According to HSEsol, A15 Mo3Al [Pm-3n] has a formation energy of -0.3 eV per atom.
At the revPBE level, VOCl [Pmmn] (remark: it relaxed far from the starting structure) shows a spin moment of V of 1.53 μB. As measured, VOCl (Pmmn) has an ordered moment of 1.3 μB (for V, 2 K, neutron powder diffraction).
At the AM05 level, defect chalcopyrite CdIn2Te4 shows a volume of 36 Å³ per atom. In experiments on it, the volume is 34.10 Å³/atom (diffraction).
At the RPBE level, NH4Cl [P-43m] shows an elastic constant C33 of 35.9 GPa, an elastic constant C44 of 2.7 GPa and an elastic constant C66 of 2.7 GPa.